{"formula": "KLuO2", "sg": "P63/mmc", "case": "neutral H interstitial, 32-atom cell", "xc": "HSE06", "calculated maximum bandgap in the neighbourhood of the Fermi energy [eV]": 3.896, "calculated energy gap between occupied and unoccupied states [eV]": 0.684, "cell spin magnetic moment [μB]": 1, "maximum site-projected spin moment [μB]": 0.097}
{"formula": "Ni3IrY2As4", "sg": "P-4m2", "case": "silicon substitutional on arsenic (Si_As) (site 1 of 3), 1 of 16 replaced", "xc": "PBEsol+DMFT", "largest long-lived d-shell local moment in the paramagnetic state [μB]": 0.148, "max. d-shell μ_inst [μB]": 0.999}
{"formula": "Ir5GaAl4", "sg": "P4/mmm", "case": "neutral Ga-on-Al antisite (site 2 of 2), 40-atom cell, from the pure elements", "xc": "r2SCAN+D3(BJ)-ATM", "defect formation energy [eV]": 1.2}
{"formula": "ordered Sc0.75Ga0.25N", "sg": "Cmmm", "case": "neutral scandium antisite on the gallium site (Sc_Ga), vs. pure elements, 32 atoms/cell", "xc": "r²SCAN", "defect formation energy [eV]": -4.2}
{"formula": "Ta2N", "sg": "P-31m", "xc": "r2SCAN+SOC", "DOS within ~0.4 eV of EF [states/eV per atom]": 0.347}
{"formula": "Zn3Ni2PtZr3", "sg": "P31m", "case": "neutral zinc antisite on the nickel site (Zn_Ni), 27-atom simulation cell", "xc": "HSE06", "DOS within ~0.4 eV of EF [states/eV per atom]": 0.521}
{"formula": "Ga2CuSc", "sg": "P4/mmm", "xc": "BEEF-vdW", "DOS within ~0.4 eV of EF [states/eV per atom]": 0.511}
{"formula": "CdHg2ZnS4", "sg": "I-42m", "case": "boron on the zinc site, 1 of 4 replaced", "xc": "r²SCAN", "lattice parameter a [Å]": 5.758, "cell parameter along the c axis [Å]": 11.40, "mean distance between the dopant and its 4 nearest neighbours [Å]": 1.972, "relative change in volume per atom [%]": -1.830}
{"formula": "ordered GeS0.5Se1.5", "sg": "Cm", "case": "arsenic substitutional on selenium (As_Se) (site 3 of 3), doped with 16.7% arsenic", "xc": "HLE17", "cell spin magnetic moment [μB]": 0.997, "maximum site-projected spin moment [μB]": 0.482}
{"formula": "CuIn2", "sg": "I41/acd", "case": "neutral In-on-Cu antisite, 24-atom cell, Cu-rich", "xc": "HSE06", "remark": "doubtful: it includes the strain energy of another functional's geometry", "defect formation energy [eV]": 1.2}
{"formula": "AuMgP", "sg": "P3m1", "xc": "r²SCAN", "DOS within ~0.2 eV of EF [states/eV per atom]": 0.187}
{"formula": "Ti6CN2O3", "sg": "P-1", "case": "neutral C-on-N antisite, 36-atom cell, from the pure elements", "xc": "PBEsol", "remark": "doubtful: it relaxed to a cell whose proportions differ from the given one's by over 8%", "defect formation energy [eV]": 1.6}
{"formula": "Os2Sb2TeS", "sg": "P-1", "xc": "r²SCAN", "calculated E_gap [eV]": 0.8}
{"formula": "ordered Ge0.5Si0.5C", "sg": "R3m", "case": "neutral vacancy on the silicon sublattice (V_Si), 28-atom simulation cell", "xc": "r2SCAN+D3(BJ)", "largest displacement magnitude among host-lattice atoms [Å]": 0.270}
{"formula": "Co5Pd", "sg": "P-3m1", "case": "(11-20) surface, 7.6 Å film", "xc": "HISS", "remark": "doubtful: it includes the strain energy of another functional's geometry", "γ_surf [J/m²]": 1.8}
{"formula": "bct Sn", "sg": "I4/mmm", "case": "(001) surface, slab thickness = 11.8 Å", "measured": "Sn (I41/amd): mean surface energy 0.685 J/m² (in Sn vapour, wire stretching)", "xc": "optB86b-vdW", "remark": "doubtful: it includes the strain energy of another functional's geometry", "γ_surf [J/m²]": 0.5}
{"formula": "Sc3Ru2Ni", "sg": "P4/mmm", "xc": "PBEsol", "formation enthalpy [eV per atom]": -0.6}
{"formula": "AlN", "sg": "F-43m", "case": "zirconium substitutional on aluminum (Zr_Al), 1 of 27 replaced", "xc": "TASK", "remark": "doubtful", "cell spin magnetic moment [μB]": 0.322, "maximum site-projected spin moment [μB]": 0.057}
{"formula": "AgPd5", "sg": "Cmmm", "case": "(010) surface, slab thickness = 17.6 Å", "xc": "r²SCAN", "average nearest-neighbor distance [Å]": 2.766, "z_max − z_min of the slab's atomic positions [Å]": 15.82, "shortest interatomic distance [Å]": 2.759}
{"formula": "ZnSc3Ca3S8", "sg": "R-3m", "case": "neutral interstitial sulfur (S_i), vs. pure elements, 60 atoms/cell", "xc": "r²SCAN", "defect formation energy [eV]": 1.3}
{"formula": "R-Nb2O5", "sg": "C2/m", "case": "(010) surface, 7.6 Å film", "measured": "bulk Nb2O5 (orthorhombic T-phase, Pbam): band gap 3.42 eV (powder, UV-vis spectroscopy)", "xc": "HSE06", "calculated smallest direct gap [eV]": 4.519}
{"formula": "Be2MgP2", "sg": "P-3m1", "case": "(11-20) surface, slab thickness = 10.9 Å", "xc": "HSE06", "ionisation energy [eV]": 5.1}
{"formula": "InAuZr", "sg": "P63mc", "case": "(11-20) surface, slab thickness = 11.4 Å", "xc": "LDA", "E_vac − EF [eV]": 4.7}
{"formula": "Cu2YMg2Ge2", "sg": "R-3m", "xc": "PBEsol", "lowest optical-branch frequency at the BZ center (negative for an imaginary mode) [cm-1]": 71.96}